With MS-B86bl, we obtain for La2CoCuSi4 (#38) (remark: doubtful: it includes the strain energy of another functional's geometry) a formation energy of -0.7 eV/atom.

Calculations on tantalum(IV) carbide (#189) (cell parameters taken from TaN) with AM05 yield a DOS near EF (about ±0.2 eV) of 0.653 states/eV per atom.

With rSCAN, we obtain for LiHg2InSe2S2 (#81) (under biaxial strain of -1% in the (001) plane) a conduction-band effective mass of 0.14 m0.

With SevenNet-l3i5 (machine-learned potential), we obtain for Ti2Co3Cu2 (#160) a frequency of the lowest Γ-point optical mode (negative values denote imaginary frequencies) of 39.92 cm-1.

As measured, C2H7N3O2 (P-1) at ambient pressure has a volume of 7.98 Å³/atom (293 K, diffraction). With rVV10, we obtain for C2H7N3O2 (#2) (pressurized to 3 GPa) a mean atomic volume of 7 Å^3/atom.

With DFT (r2SCAN), we obtain for LuAu2 (P6/mmm) (+2.4% uniaxial strain along [0001]) a DOS near EF (about ±0.2 eV) of 0.546 states/eV per atom, an average band velocity magnitude at EF of 6.325 10⁵ m/s and a tension-positive uniaxial stress of 2.301 GPa.

With DFT (r2SCAN), we obtain for Fe4Co2SiGe (#115) (+2.25% shear, axes [001] and [100]) a mean nearest-neighbour (NN) spacing of 2.402 Å, a shortest bond length from Fe to its first coordination sphere of 2.396 Å and a longest Fe–neighbour distance in the first coordination sphere of 2.874 Å.

Calculations on Cr2Fe3Co2 (Cm) with PBEsol+DMFT yield a largest paramagnetic-state d-shell local moment at long times of 1.320 Bohr magnetons, a largest instantaneous d-shell magnetic moment of 2.139 Bohr magnetons and a m*/m_band of 2.652.

With DFT-PBEsol, we obtain for AgCu3 (#59) a DOS near EF (about ±0.2 eV) of 0.294 states/eV per atom.

With rVV10, we obtain for C6H16Al2Cl4N2 (#2) (remark: without LO-TO splitting) a maximum zone-center phonon frequency (no LO-TO splitting) of 3046 cm-1.

With hybrid DFT (HSE06), we obtain for NpH3 (P-3m1) (+3.6% biaxial strain in the (0001) plane) a magnetization M of 0.0 μB/atom.

With hybrid DFT (HSE06), we obtain for ZrCoSi (#62) (under biaxial strain of -3% in the (100) plane) a mean atomic volume of 14 Å^3/atom.

Calculations on Cs3K2AgSb2 (R-3m) with sX-LDA yield a calculated minimum direct band gap of 1.352 eV.

With DFT (LDA), we obtain for In2GaPBi2 (#119) (cell parameters taken from In2GaPSb2) a c44 of 29.86 GPa, a Poisson's ratio from the Hill-averaged bulk and shear moduli of 0.343, a longitudinal sound speed in the polycrystalline material of 3.632 km s⁻¹, a transverse elastic wave velocity in the polycrystal of 1.777 km s⁻¹ and a Debye temperature (elastic) of 194.2 K.

Experimentally, unstrained S (native sulfur, Fddd) has a band gap of 2.6 eV (approximate). Calculations on elemental sulfur (#15) (under biaxial strain of +1.5% in the (100) plane) with r2SCAN+D3(BJ) yield a calculated bandgap of 2.2 eV.

Calculations on lithium azide (#166) (+3.38% shear, axes [0001] and [1-100]) with DFT-PBEsol yield a frequency of the lowest Γ-point optical mode (negative values denote imaginary frequencies) of 106.3 cm-1, a mean high-frequency relative permittivity of 2.840 and a direction-averaged n(0) of 1.685.